trigonal Cd3ZnS2Se2 (space group No. 156), neutral antisite sulfur on the selenium sublattice (S_Se) (next to 3 Cd and 1 Zn), 32 atoms per supercell; HSE06@PBE; calculated largest energy gap near the Fermi level: 1.646 eV; calculated highest occupied to lowest unoccupied eigenvalue gap: 1.646 eV
tetragonal K3BaSe2Cl (space group No. 123); HSE06@PBE; calculated largest energy gap near the Fermi level: 1.843 eV; calculated highest occupied to lowest unoccupied eigenvalue gap: 1.843 eV
rhombohedral ScBiAl2O6 (space group No. 146), neutral missing scandium atom (V_Sc), 40 atoms per supercell; HSEsol; calculated largest energy gap near the Fermi level: 3.129 eV; calculated highest occupied to lowest unoccupied eigenvalue gap: 0.613 eV; total magnetization of the cell: 2.981 μB; maximum site-projected spin moment: 0.249 μB
Si9Ge3N16 (space group P1); PBEsol; calculated largest energy gap near the Fermi level: 3.875 eV; calculated highest occupied to lowest unoccupied eigenvalue gap: 3.875 eV
orthorhombic Al2CO (space group No. 46), selenium dopant on an oxygen site (Se_O) (site 2 of 2), 1 of 8 replaced; HSEsol; calculated largest energy gap near the Fermi level: 0.584 eV; calculated highest occupied to lowest unoccupied eigenvalue gap: 0.584 eV
2H-CsNiF3; revPBE; calculated largest energy gap near the Fermi level: 1.587 eV; calculated highest occupied to lowest unoccupied eigenvalue gap: 1.587 eV
rhombohedral C (space group No. 166), +0.5% biaxial strain in the (111) plane; PBE; calculated largest energy gap near the Fermi level: 4.116 eV; calculated highest occupied to lowest unoccupied eigenvalue gap: 4.116 eV; vs experiment: unstrained C (adamantine): band gap 5.6 eV (300 K)
Cd2SnO4 (space group Fd-3m), neutral Cd vacancy, 28-atom cell; r2SCAN; calculated largest energy gap near the Fermi level: 0.633 eV; calculated highest occupied to lowest unoccupied eigenvalue gap: 0.000 eV
In3PAs2 (space group P3m1), neutral In vacancy (next to 3 As and 1 P), 24-atom cell; r2SCAN; calculated largest energy gap near the Fermi level: 0.256 eV; calculated highest occupied to lowest unoccupied eigenvalue gap: 0.000 eV; vs experiment: undoped In3PAs2 (alloy, F-43m): band gap 0.7 eV (0 K, transmission edge and photoluminescence)
monoclinic ordered Ge1.5Si1.5N4 (space group No. 9), sulfur dopant on a nitrogen site (S_N) (site 4 of 8), 1 of 16 replaced; PBE+D3(BJ); calculated largest energy gap near the Fermi level: 1.994 eV; calculated highest occupied to lowest unoccupied eigenvalue gap: 0.000 eV
α-Al2O3 (space group No. 167), neutral interstitial oxygen (O_i), 40 atoms per supercell; PBEsol; calculated largest energy gap near the Fermi level: 4.703 eV; calculated highest occupied to lowest unoccupied eigenvalue gap: 4.703 eV; vs experiment: undoped Al2O3 (α, R-3c): band gap 8.8 eV (direct)
monoclinic Y4AsO4Cl (space group No. 10), nitrogen dopant on an oxygen site (N_O) (site 1 of 2), 25% N doping; HSE06 (remark: doubtful); calculated largest energy gap near the Fermi level: 1.265 eV; total magnetization of the cell: 0.493 μB; maximum site-projected spin moment: 0.176 μB
NaAsF6 (space group R-3), K substituting for Na, 1 in 4; PBE; calculated largest energy gap near the Fermi level: 5.050 eV; calculated highest occupied to lowest unoccupied eigenvalue gap: 5.050 eV
α-Si3N4 (space group No. 159), carbon dopant on a nitrogen site (C_N) (site 4 of 4), 1 of 16 replaced; PBE+D3; calculated largest energy gap near the Fermi level: 3.115 eV; calculated highest occupied to lowest unoccupied eigenvalue gap: 1.312 eV; vs experiment: undoped Si3N4 (P31c): optical gap 5.6 eV (powder, diffuse reflectance edge)
rhombohedral ordered PbTe0.5S0.5 (space group No. 166), -1.5% in-plane biaxial strain, (0001)-oriented (pseudocubic {111}); HSE06@PBE; calculated largest energy gap near the Fermi level: 0.711 eV; calculated highest occupied to lowest unoccupied eigenvalue gap: 0.711 eV
MoSSe, tantalum dopant on a molybdenum site (Ta_Mo) in a sheet, 1 of 12 replaced; PBE; calculated largest energy gap near the Fermi level: 1.234 eV; calculated highest occupied to lowest unoccupied eigenvalue gap: 0.016 eV
trigonal Cd3S2Se (space group No. 156), neutral missing selenium atom (V_Se), 24 atoms per supercell; HSE06@PBE; calculated largest energy gap near the Fermi level: 1.485 eV; calculated highest occupied to lowest unoccupied eigenvalue gap: 1.485 eV
rhombohedral YInScAlO6 (space group No. 146), zinc dopant on an aluminum site (Zn_Al), 1 of 4 replaced; HSE06; calculated largest energy gap near the Fermi level: 4.310 eV; calculated highest occupied to lowest unoccupied eigenvalue gap: 0.000 eV; total magnetization of the cell: 1 μB; maximum site-projected spin moment: 0.128 μB
hexagonal CsMnI3 (space group No. 194); r2SCAN; calculated largest energy gap near the Fermi level: 2.819 eV; calculated highest occupied to lowest unoccupied eigenvalue gap: 2.819 eV
SiC (space group I-4m2), under -1.2% of biaxial strain in the (001) plane; r2SCAN; calculated largest energy gap near the Fermi level: 1.601 eV; calculated highest occupied to lowest unoccupied eigenvalue gap: 1.601 eV; vs experiment: unstrained SiC (phase not stated): band gap 2.9 eV
orthorhombic SrCaAsI (space group No. 25), neutral missing strontium atom (V_Sr), 32 atoms per supercell; r2SCAN+D4; calculated largest energy gap near the Fermi level: 0.907 eV; calculated highest occupied to lowest unoccupied eigenvalue gap: 0.907 eV
InAlAsSb (space group R3m); HSE06; calculated largest energy gap near the Fermi level: 0.886 eV; calculated highest occupied to lowest unoccupied eigenvalue gap: 0.886 eV
orthorhombic LiAuS (space group No. 70), cadmium dopant on a lithium site (Cd_Li), 1 of 8 replaced; HSE06 (remark: doubtful: the moment doesn't fit the electron count, so bands are partly filled on this k-mesh); calculated largest energy gap near the Fermi level: 1.573 eV; calculated highest occupied to lowest unoccupied eigenvalue gap: 0.000 eV; total magnetization of the cell: 0.747 μB; maximum site-projected spin moment: 0.165 μB
monoclinic ordered Ga0.2Al0.8Sb (space group No. 8); PBE; calculated largest energy gap near the Fermi level: 0.986 eV; calculated highest occupied to lowest unoccupied eigenvalue gap: 0.986 eV; vs experiment: Ga0.2Al0.8Sb (alloy, F-43m): band gap 1.49 eV (300 K, cast ingot, p-type 8.6e17 to 2.8e18 cm-3, optical)
rhombohedral MgZn2O3 (space group No. 146); r2SCAN; calculated largest energy gap near the Fermi level: 2.014 eV; calculated highest occupied to lowest unoccupied eigenvalue gap: 2.014 eV; vs experiment: MgZn2O3 (alloy, P63mc): band gap 3.99 eV (film, optical transmission)
Na2LiGaAs2 (space group Cmce), Ge substituting for As (site 1 of 2), 1 in 8; mBJ; calculated largest energy gap near the Fermi level: 0.953 eV; calculated highest occupied to lowest unoccupied eigenvalue gap: 0.507 eV
cubic ordered Al0.75In0.25N (space group No. 215), neutral antisite aluminum on the indium sublattice (Al_In), 32 atoms per supercell; PBEsol; calculated largest energy gap near the Fermi level: 2.571 eV; calculated highest occupied to lowest unoccupied eigenvalue gap: 2.571 eV
In2GaAl3N6 (space group P3m1); HSE06; calculated largest energy gap near the Fermi level: 1.988 eV; calculated highest occupied to lowest unoccupied eigenvalue gap: 1.988 eV
γ-Ge3N4; HSE06@PBE; calculated largest energy gap near the Fermi level: 3.106 eV; calculated highest occupied to lowest unoccupied eigenvalue gap: 3.106 eV
Mg2Cd3Te5 (space group Cm), neutral Te vacancy (site 3 of 5), 30-atom cell; PBE; calculated largest energy gap near the Fermi level: 0.839 eV; calculated highest occupied to lowest unoccupied eigenvalue gap: 0.839 eV; vs experiment: Cd0.6Mg0.4Te (alloy, F-43m): band gap 2.35 eV (film, 5 K)
half-Heusler ScAuSn (space group No. 216); HSEsol (remark: doubtful); calculated largest energy gap near the Fermi level: 0.298 eV
alpha-CsHF2; HSE06@PBE; calculated largest energy gap near the Fermi level: 8.605 eV; calculated highest occupied to lowest unoccupied eigenvalue gap: 8.605 eV